First-principles data

Q: What does G0W0 with spin-orbit coupling give for CsSc3Te5 (P21/m)?
A: The calculated bandgap is 1.2 eV.

Q: What does r2SCAN+rVV10 give for Bi4GeTe7 (P-3m1) (remark: without spin-orbit coupling)?
A: The calculated bandgap is 0.8 eV.
When Bi4GeTe7 (P-3m1) is measured, the band gap is 0.17 eV (layered, alternating Bi2Te3 quintuple and GeBi2Te4 septuple layers, PbBi4Te7 type, single crystal, 23 K, ARPES).

Q: What does r2SCAN+rVV10 give for SrHfO3 (Pnma)?
A: The calculated bandgap is 4.8 eV.
Experiment gives SrHfO3 (Pnma) a band gap of 6.1 eV (film, spectroscopic ellipsometry).

Q: What does HSE06 hybrid DFT give for Ba5Ti4O11(O2)2 (C2/m)?
A: The calculated bandgap is 2.8 eV.

Task: estimate the r2SCAN meta-GGA result for Mn4N5Sc (C2/m).
Answer: calculated bandgap 0.0 eV

Task: estimate the r2SCAN+rVV10 result for IrPSb (P21).
Answer: calculated bandgap 0.6 eV

Q: What does HSE06 hybrid DFT give for Cs4Ni2STe5 (Pm)?
A: The calculated bandgap is 1.5 eV.

Task: estimate the G0W0 with spin-orbit coupling result for Nb7O40ReRhTa7 (Cm).
Answer: calculated bandgap 2.2 eV

Q: What does DD-r2SCANH give for C53O (F-43m)?
A: The calculated bandgap is 1.5 eV.

Task: estimate the HSE06 hybrid DFT result for As4CdIn4Se (R3m).
Answer: calculated bandgap 0.4 eV

Task: estimate the r2SCAN meta-GGA result for C6Ga3Hf9InSbZr (P3m1).
Answer: calculated bandgap 0.0 eV

Task: estimate the HSE06 hybrid DFT result for Cu11GaO16RbSr3 (Cm).
Answer: calculated bandgap 2.3 eV

Task: estimate the r2SCAN meta-GGA result for B3Li3O12Te2 (Ia-3d).
Answer: calculated bandgap 3.9 eV

Q: What does HSE06 with spin-orbit coupling give for SbSc3Se6 (C2/m)?
A: The calculated bandgap is 2.0 eV.